{"compound": "Zr3Ni7B2", "space_group": "R-3m", "method": "r2SCAN meta-GGA", "largest local moment [μ_B]": 0.32, "net magnetization [T]": 0.17, "absolute value of the spin polarization at EF [%]": 7, "energy of the lowest non-ferromagnetic order relative to the ferromagnetic state [meV per magnetic atom]": 6}
{"compound": "Zn2Mn7S9", "space_group": "P3m1", "method": "r2SCAN meta-GGA", "largest local moment [μ_B]": 4.12, "net magnetization [T]": 0.00, "energy of the lowest non-ferromagnetic order relative to the ferromagnetic state [meV per magnetic atom]": -184}
{"compound": "VReO4", "space_group": "I41md", "method": "r²SCAN+U", "largest local moment [μ_B]": 1.54, "net magnetization [T]": 0.73, "absolute value of the spin polarization at EF [%]": 100, "energy of the lowest non-ferromagnetic order relative to the ferromagnetic state [meV per magnetic atom]": 16.7}
{"compound": "Co13Ni10B6", "space_group": "Fm-3m", "method": "r2SCAN meta-GGA", "largest local moment [μ_B]": 1.96, "net magnetization [T]": 0.97, "absolute value of the spin polarization at EF [%]": 60, "energy of the lowest non-ferromagnetic order relative to the ferromagnetic state [meV per magnetic atom]": 38}
{"compound": "Mn3TeI4", "space_group": "R3m", "method": "r²SCAN+U+rVV10", "remark": "the magnetic order is undecided", "largest local moment [μ_B]": 4.52, "net magnetization [T]": 0.18, "energy of the lowest non-ferromagnetic order relative to the ferromagnetic state [meV per magnetic atom]": -26}
{"compound": "Cs2FeAuF6", "space_group": "Fm-3m", "method": "r2SCAN meta-GGA", "largest local moment [μ_B]": 3.97, "net magnetization [T]": 0.00, "energy of the lowest non-ferromagnetic order relative to the ferromagnetic state [meV per magnetic atom]": -21}
{"compound": "MnOCl2", "space_group": "Immm", "method": "r²SCAN+U+rVV10", "largest local moment [μ_B]": 2.35, "net magnetization [T]": 0.00, "energy of the lowest non-ferromagnetic order relative to the ferromagnetic state [meV per magnetic atom]": -95}
{"compound": "KOsO3", "space_group": "Fd-3m", "method": "r²SCAN+rVV10", "largest local moment [μ_B]": 1.08, "net magnetization [T]": 0.00, "energy of the lowest non-ferromagnetic order relative to the ferromagnetic state [meV per magnetic atom]": -201.6}
{"compound": "U2Ir2SnGe3", "space_group": "Immm", "method": "DFT (PBE)", "largest local moment [μ_B]": 2.27, "net magnetization [T]": 0.00, "absolute value of the spin polarization at EF [%]": 0.0, "energy of the lowest non-ferromagnetic order relative to the ferromagnetic state [meV per magnetic atom]": -22}
{"compound": "CsTiO2", "space_group": "I-42d", "method": "r²SCAN+U", "largest local moment [μ_B]": 0.59, "net magnetization [T]": 0.00, "energy of the lowest non-ferromagnetic order relative to the ferromagnetic state [meV per magnetic atom]": -4.7}
{"compound": "KFeO2", "space_group": "R-3m", "method": "r2SCAN meta-GGA", "largest local moment [μ_B]": 3.92, "net magnetization [T]": 0.00, "energy of the lowest non-ferromagnetic order relative to the ferromagnetic state [meV per magnetic atom]": -24, "measured": "KFeO2 (Pbca): ordered moment = 3.91 μB (for Fe)"}
{"compound": "CeScSbH", "space_group": "I4/mmm", "method": "DFT (PBE)", "largest local moment [μ_B]": 0.90, "net magnetization [T]": 0.23, "absolute value of the spin polarization at EF [%]": 80, "energy of the lowest non-ferromagnetic order relative to the ferromagnetic state [meV per magnetic atom]": 23}
{"compound": "FeNbBr8", "space_group": "Cmcm", "method": "r²SCAN+rVV10", "largest local moment [μ_B]": 3.73, "net magnetization [T]": 0.00, "energy of the lowest non-ferromagnetic order relative to the ferromagnetic state [meV per magnetic atom]": -16}
{"compound": "CoO2", "space_group": "I-42d", "method": "r2SCAN meta-GGA", "largest local moment [μ_B]": 2.60, "net magnetization [T]": 0.00, "energy of the lowest non-ferromagnetic order relative to the ferromagnetic state [meV per magnetic atom]": -548.6}
{"compound": "SrMnO2", "space_group": "Pnma", "method": "r²SCAN+U", "largest local moment [μ_B]": 4.06, "net magnetization [T]": 0.00, "energy of the lowest non-ferromagnetic order relative to the ferromagnetic state [meV per magnetic atom]": -81}
{"compound": "Ti3Fe3N", "space_group": "Fd-3m", "method": "DFT (PBEsol)", "remark": "the magnetic order is undecided", "largest local moment [μ_B]": 0.71, "net magnetization [T]": 0.16, "absolute value of the spin polarization at EF [%]": 54, "energy of the lowest non-ferromagnetic order relative to the ferromagnetic state [meV per magnetic atom]": 3}